At the DFT (PBE) level, CSi₇ (space group Pm) shows a lattice parameter a of 7.392 angstrom, a b of 3.668 angstrom, a lattice parameter c of 10.96 angstrom, a volumetric mass density of 2.473 g/cc, a mean distance to the closest neighbouring atom of 2.168 angstrom and a lattice angle β of the conventional cell of 109.5 degrees.
According to DFT (PBEsol), the (001) surface of NaSb (space group P21/c) (5.5 Å film) has an E_surf of 0.23 J m⁻².
According to DFT (PBEsol), a 2D sheet of BC₁₅ (short dopant–dopant distance) has an electron affinity χ of 5.12 eV.
At the DFT (PBEsol) level, a neutral vacancy on the Ti sublattice (VTi) in HfN₃TiZr (space group P3m1) (24-atom host supercell, chemical potentials taken from the elemental phases) shows an E_f of 3.59 eV.
According to DFT (PBE), a 2D sheet of MoO₁₀V₂W (space group P4̄) (layer number N = 1) has an electron affinity χ of 5.46 eV.
Experimentally, NTi (Fm-3m) has a work function of 4.7 eV. According to DFT (LDA), the (1 1 0) surface plane of NTi (9.0 Å thin film) has an E_vac − EF of 3.46 eV.
According to DFT (PBEsol), a neutral interstitial Li atom (Liᵢ) in Al₄GaInP₆ (space group C222) (24-atom host supercell) has a calculated maximum bandgap in the neighbourhood of the Fermi energy of 1.418 eV and a calculated E_LUMO − E_HOMO of 0.000 eV.
According to DFT (r2SCAN), the (0 1 0) surface plane of O₂Ti-II (5.6 Å thin film) has a mean distance to the closest neighbouring atom of 1.835 angstrom, a film thickness (nucleus to nucleus) of 4.329 angstrom and a min. internuclear distance of 1.808 angstrom.
According to hybrid DFT (HSE06), the (0001) surface plane of 4H-Ge (film thickness: 6.6 Å, termination: H) has an electron affinity χ of 3.53 eV.
According to PW91, BaO₁₀Pb₃S₂ (space group Cm) has an effective mass of electrons of 0.80 m0.
At the DFT (LDA) level, a neutral vacancy on the Zn sublattice (VZn) (site 3 of 6) in SSe₅Zn₆ (space group P3m1) (48-atom host supercell) (remark: doubtful) shows a total spin moment ms of the cell of 0.026 μB.
At the DFT (PBEsol) level, a (112̄0) slab of BCSc (thickness ≈ 7 Å, Y substituted for the outermost Sc) shows an E_vac − EF of 2.60 eV.
At the DFT (PBE) level, CaS₄Sn₃ (space group Pm3̄m) shows an enthalpy of formation of -0.86 eV per atom.
According to HSE06@PBE, the (100) surface of InGaPAs (space group Pmn21) (8.3 Å film) has an electron affinity χ of 3.72 eV.
At the DFT (r2SCAN) level, the (0 1 0) surface plane of AlInN₆Sc₄ (space group C2/m) (4.7 Å thin film) shows an E_surf of 3.17 J m⁻².
At the DFT (PBEsol) level, F₂Fe₂O₈STe (space group C2) (remark: not the ground state) shows an average distance between S and its 4 nearest neighbours of 1.488 angstrom.
According to DFT (PBEsol), zinc-blende AlP has a volume of 20.4 Å3/atom.
At the PET-OMAD-S (machine-learned potential) level, Cl₅Cs₄GeI₇Sn (space group P1) shows a speed of sound (shear waves, polycrystal) of 0.969 km/s and a Debye temperature ΘD from the average sound velocity of 95.91 K.
According to DFT (PBE), a neutral vacancy on the Cl sublattice (VCl) in ClNa (Cl-rich environment, 32 atoms per supercell) has an E_f of 4.65 eV.
At the DFT (LDA) level, FeMnNi₂Pt₄ (space group I4/mmm) shows a net magnetization of 1.13 μB/atom.
According to DFT (PBE), the (1 1 0) surface plane of Fe₂MnNi₃ (space group Pmmm) (8.1 Å thin film) has a calculated electronic band gap of 0.00 eV.
At the DFT (r2SCAN) level, Pt-site Au (AuPt) (next to 3 Ge, 4 Pd and 3 Si) in GePd₂Pt₂Si₃ (space group Pm) (Au doping level: 25%) shows a lattice parameter a of 5.684 angstrom, a b of 3.590 angstrom, a lattice parameter c of 12.20 angstrom, an average distance from the impurity site to the 10 nearest atoms of 2.757 angstrom and a lattice volume change on a per-atom basis of 1.723 %.
In the lab, Ni (Fm-3m) shows a mean surface energy of 1.86 J/m². At the PET-OMat-S (machine-learned potential) level, the (1 1 0) surface plane of Ni (11.2 Å thin film) shows an E_surf of 2.45 J m⁻².
According to DFT (r2SCAN), Cd₃MnTe₄ (space group Pmm2) has a lattice parameter a of 4.595 angstrom, a b of 9.194 angstrom and a lattice parameter c of 6.488 angstrom.
According to HSE06@PBE, a (110) slab of PbSe (thickness ≈ 13 Å, Cd substituted for the outermost Pb) has a calculated electronic band gap of 0.69 eV.
At the rVV10 level, the (112̄0) surface plane of ordered Sn₀.₂₅Si₀.₇₅ (space group R3m) (film thickness: 10.2 Å, termination: H) shows an electron affinity χ of 3.72 eV.
As measured, the (110) surface of InP (F-43m) has an electron affinity of 4.4 eV ((110) face, derived from the photoelectric threshold). At the DFT (r2SCAN) level, the (1 1 0) surface plane of InP (6.3 Å thin film) shows an electron affinity χ of 4.49 eV.
According to MACE-MPA-0 (machine-learned potential), O₆Si₂Ti (space group C2) has a mixing energy relative to SiO₂ and TiO₂ in the P3221 structure of 9.370 meV/atom.
According to DFT (PBE), Zn5S3Se2 (space group R3m) has a volume of 21.4 Å3/atom.
According to SCAN, the (0 1 0) surface plane of C₃Ge₂Si (space group Cm) (4.8 Å thin film) has an E_vac − EF of 4.81 eV.
According to PBE+D3(BJ), a 2D sheet of BiS₃Sb (space group R3m) (thickness of 3 layers) has a calculated lowest direct band-gap energy E_dir of 0.529 eV.
When BP (F-43m) is measured, the volume is 11.68 Å³/atom (diffraction). According to PET-OMat-S (machine-learned potential), zinc-blende BP has a volume of 11.7 Å3/atom.